- cubic MgTe [#225], (111)-plane biaxial strain: +4.5%: vdW-DF3-opt1 volume per atom 28 Å^3/atom; vs expt.: unstrained MgTe (P63mc): volume 33.00 Å³/atom (diffraction)
- trigonal NaIrS₂ [#164]: DFT (PBEsol) mh* (harmonic average over directions) 0.888 m_e, G_Hill 40.26 GPa, E_Hill 103.0 GPa, C11 178.0 GPa, C12 61.94 GPa
- tetragonal Li₂AlGaSe₄ [#82]: hybrid DFT (HSE06) C13 34.42 GPa, C33 56.55 GPa, C44 29.96 GPa, isotropic Poisson ratio (VRH) 0.287, longitudinal acoustic velocity (polycrystalline average) 4.175 km/s, vt (polycrystal) 2.283 km/s
- tetragonal Y₂ScInN₄ [#123], ε_biax = -1.5% in the (001) plane, all other strains zero: DFT (r2SCAN) strain-induced change in total energy 9.008 meV atom⁻¹, average in-plane stress (tensile positive) -7.088 GPa
- tetragonal CdGa₂O₄ [#111]: PET-OMAD-S (machine-learned potential) G_Hill 22.35 GPa, E_Hill 62.17 GPa, C11 107.9 GPa, C12 103.8 GPa, C13 68.31 GPa, C33 159.9 GPa
- rhombohedral ScFClI [#160]: r2SCAN+D3(BJ) C33 30.54 GPa, C44 6.93 GPa, isotropic Poisson ratio (VRH) 0.316
- tetragonal MgCeSn [#139]: DFT (r2SCAN) vt (polycrystal) 2.586 km/s, elastic Debye temperature θD 282.1 K
- rhombohedral CrMo₃Ru₂ [#166]: MACE-MPA-0 (machine-learned potential) lowest Γ-point phonon frequency excluding acoustic modes (imaginary reported as negative) 74.09 cm⁻¹
- ZrSnSSe3 [Cm]: rVV10 (remark: doubtful: it relaxed to a cell whose proportions differ from the given one's by over 8%) lowest Γ-point phonon frequency excluding acoustic modes (imaginary reported as negative) 22.56 cm⁻¹
- hexagonal CoAl [#191]: DFT-LDA DOS near EF (about ±0.2 eV) 1.279 states/eV per atom, DOS spin polarization near EF -65.39 %, maximum site-projected spin moment 0.797 μB
- orthorhombic Mg₂GeO₄ [#74], [001] axis strained uniaxially by +1%: PET-OMat-S (machine-learned potential) strain-induced change in total energy 0.566 meV atom⁻¹, uniaxial stress (tension positive) 1.667 GPa
- cubic AgCuSi [#216]: DFT (r2SCAN) crystallographic density Dx 6.908 g/cm3, mean distance to the closest neighbouring atom 2.497 Å, cell length a 5.767 Å, average Ag-site bond length (4 nearest neighbors) 2.497 Å
- Y2SSeH2 [P-3m1]: DFT (PBEsol) enthalpy of formation -1.6 eV atom⁻¹
- rhombohedral Zr₂AlC [#166]: DFT (PBEsol) (remark: without LO-TO splitting) maximum zone-center phonon frequency (no LO-TO splitting) 581 cm⁻¹
- Sc8SiC5 [I-4]: DFT (PBEsol) G_Hill 66.00 GPa, E_Hill 160.3 GPa, maximum zone-centre vibrational frequency of the computational cell 553.7 cm⁻¹, mixing energy relative to Sc₄C₃ and Sc₄Si₃ in the I-43d structure 115.8 meV atom⁻¹, isotropic Poisson ratio (VRH) 0.214, longitudinal acoustic velocity (polycrystalline average) 6.930 km/s
- monoclinic Lu₄PAsBi₂ [#10]: PET-OMat-S (machine-learned potential) B0 70 GPa